Simulation summary

CaC2-type barium dioxide / DFT-PBE / volume: 17.2 Å³ per atom [experimental value: volume 16.52 Å³/atom (diffraction)]
rhombohedral sodium metaniobate in R3m, No. 160 / DFT-PBE (remark: doubtful) / mean distance to the nearest neighbour: 2.025 Å
orthorhombic ordered Ta0.25Nb0.75P in Pmmm, No. 47 / MACE-MPA-0 (machine-learned potential) / lowest optical phonon at the zone centre (negative if imaginary): -118.3 cm⁻¹
trigonal ordered AlP0.5As0.5 in P3m1, No. 156, +1% uniaxial strain along [11-20] / DFT (LDA) / lowest optical phonon at the zone centre (negative if imaginary): 48.90 cm⁻¹ / mean electronic relative permittivity: 8.877 / long-wavelength refractive index (mean over directions): 2.979
monoclinic LiCoF4 in P2_1/c, No. 14, +2% uniaxial strain along [100], other dimensions held / DFT-PBE (remark: not the ground state) / mean distance to the nearest neighbour: 1.933 Å / shortest distance from Li to its first shell of neighbours: 2.040 Å / longest distance from Li to its first shell of neighbours: 2.118 Å
monoclinic ordered Ta0.6Nb0.4C in C2/m, No. 12, +2% uniaxial strain along [010] / DFT (LDA) / volume: 11.0 Å³ per atom
rhombohedral ScAl3O6 in R3, No. 146 / DFT-PBEsol / theoretical band gap: 5.13 eV
Y2ScAlN4 in P2/m, at 2 GPa / SevenNet-l3i5 (machine-learned potential) / volume: 12.3 Å³ per atom